Simulation summary

Calculations on a neutral vacant As site (Va(As)) in AsAuCs₂ (space group Cmcm) (32-atom host supercell) with DD-RSH-CAM yield a calculated maximum gap around the Fermi energy of 0.905 eV and a highest spin moment of any atom of 0.028 Bohr magnetons. Calculations on CoH₆Rb₃ (space group Fm-3m) with r²SCAN yield a formation energy per atom of -0.3 eV atom⁻¹. With r²SCAN, we obtain for the (100) face of AsBaPt₂Sb (space group P2₁/m) (film thickness 9.4 Å) an electron work function of 3.7 eV. With TM, we obtain for BiLaO₄ (space group C2/c) (remark: doubtful: it includes the strain energy of another functional's geometry) a formation energy per atom of -2.1 eV atom⁻¹. With vdW-DF2, we obtain for a Ru-for-Pt substitution (Ru(Pt)) in Al₃Pt₂ (space group P-3m1) (1/18 substitution) (remark: doubtful: it includes the strain energy of another functional's geometry) a ΔE_sub of 0.9 eV. Calculations on CFNSSn (space group Pnma) with rev-vdW-DF2 yield a formation energy per atom of -0.7 eV atom⁻¹. Calculations on Ag₃Al₂Au₃ (space group P-62m) with MS-PBEl (remark: doubtful: it includes the strain energy of another functional's geometry) yield a formation energy per atom of -0.3 eV atom⁻¹. With r2SCAN+rVV10, we obtain for MoS₅Se₃Ti₂Zr (space group Cm) an atomic volume of 21 Å³/atom. With r²SCAN, we obtain for the (100) face of Ag₃Cu (space group P4/nmm) (film thickness 8.5 Å) (remark: doubtful) a DOS within ~0.2 eV of E_F of 0.347 states/eV per atom. Calculations on a Bi-for-In substitution (Bi(In)) in AlIn₂Te₄ (space group I-42m) (1/8 substitution) with PBEsol yield a ΔE_sub of 0.6 eV. With OFR2, we obtain for a N-for-O substitution (N(O)) (site 1 of 3) in Bi₂CaO₈Ru (space group P2/m) (1/16 substitution) a DOS within ~0.4 eV of E_F of 0.458 states/eV per atom. Calculations on aluminium monoxycarbide (space group I-42d) with HSE06 yield an atomic volume of 11 Å³/atom. Calculations on La2AgAuGa4 (space group Amm2) with HSE06 yield a DOS within ~0.4 eV of E_F of 0.299 states/eV per atom, an arithmetic mean of the Voigt and Reuss shear moduli of 45.19 GPa, a Young's modulus E in the Hill approximation of 113.2 GPa, a Γ-point frequency of the computational cell's topmost phonon branch of 209.5 cm⁻¹, a LaAuGa₂–LaAgGa₂ mixing energy (Cmcm endmembers as reference) of 4.094 meV per atom and a VRH Poisson's ratio of 0.252. Calculations on the (11-20) face of CGe₃Si₂ (space group P3m1) (film thickness 7.3 Å) with GAM yield an electron work function of 4.5 eV. With r2SCAN+D4, we obtain for As₂Na₂Th (space group P-3m1) a calculated maximum gap around the Fermi energy of 1.624 eV and a calculated energy gap between occupied and unoccupied states of 1.624 eV. Calculations on the (110) face of Ba₂MgSr (space group P4/mmm) (film thickness 18.3 Å) with r2SCAN+SOC (remark: doubtful) yield a DOS within ~0.2 eV of E_F of 1.290 states/eV per atom. With r²SCAN, we obtain for a neutral W-on-vanadium antisite defect (W(V)) in Si₆V₂W (space group C222) (36 atoms per supercell, pure elements as reference) a formation energy of 0.6 eV. With BEEF-vdW, we obtain for Bi₄P₄S₃Te (space group Pm) a DOS within ~0.4 eV of E_F of 0.116 states/eV per atom. Calculations on a sheet of MoSSe₃W (space group P2₁/m) (1-layer) with rev-vdW-DF2 (remark: doubtful) yield a conduction-band effective mass of 0.71 mₑ. Calculations on P₃SbSc₅Se (space group Cm) with PBEsol yield an atomic volume of 20 Å³/atom. Calculations on Al₁₀Au₂Mn (space group C2/m) (distant dopant pair) with LDA (remark: doubtful: it includes the strain energy of another functional's geometry) yield an energy of the pair relative to the two isolated defects of 0.217 eV. Calculations on a F-for-O substitution (F(O)) (next to 1 Cu and 1 Mo) in cupric molybdate-III (1/16 substitution) with optPBE-vdW (remark: not the ground state; doubtful: it includes the strain energy of another functional's geometry) yield a ΔE_sub of -1.3 eV. Calculations on Mo₃Nb₂Ti (space group Cmm2) with r2SCAN+D3(BJ)-ATM yield a calculated electronic band gap of 0.0 eV. Calculations on As₄BeMgPbSn (space group I-4) with mBEEF yield an atomic volume of 25 Å³/atom. Calculations on AgAl₃Ni₂ (space group P4/mmm) with HSE06 yield an incompressibility of 134 GPa. Calculations on the (110) surface of CaMoO4 (space group I41/amd) (7.8 Å film) with HSE06 yield a calculated electronic band gap of 5.3 eV. When bulk CaMoO4 (I41/a) is measured, the band gap is 3.87 eV (powder, optical band gap). With r²SCAN, we obtain for the (11-20) face of Cl₆GeRbSc (space group P312) (film thickness 10.0 Å) a mean NN distance of 2.509 Å, a film thickness (nucleus to nucleus) of 10.10 Å and a closest atom–atom distance of 2.277 Å. Calculations on the (010) face of ordered Ge₀.₅Si₀.₅O₂ (space group Cmmm) (film thickness 9.2 Å) with HSE06 yield a CBM depth below vacuum of 4.6 eV. Calculations on Fe3Al4 (space group C2/m) with PBEsol yield a cell parameter a of 9.996 Å, a lattice constant b of 7.430 Å and a unit cell dimension c of 7.667 Å. Calculations on the (001) surface of CoPt (space group P4/nmm) (21.7 Å film) with HSE06 (remark: doubtful) yield an electron work function of 5.3 eV. Calculations on a neutral In-on-Sb antisite defect (In(Sb)) (site 2 of 4) in Au₄In₃Sb₄Sn (space group Cm) (36-atom host supercell) with HSE06 yield a DOS within ~0.4 eV of E_F of 0.317 states/eV per atom. With optB88-vdW, we obtain for a Nb-for-Sb substitution (Nb(Sb)) (site 3 of 3) in delta-Sb₂Te (1/24 substitution) a DOS within ~0.4 eV of E_F of 0.341 states/eV per atom.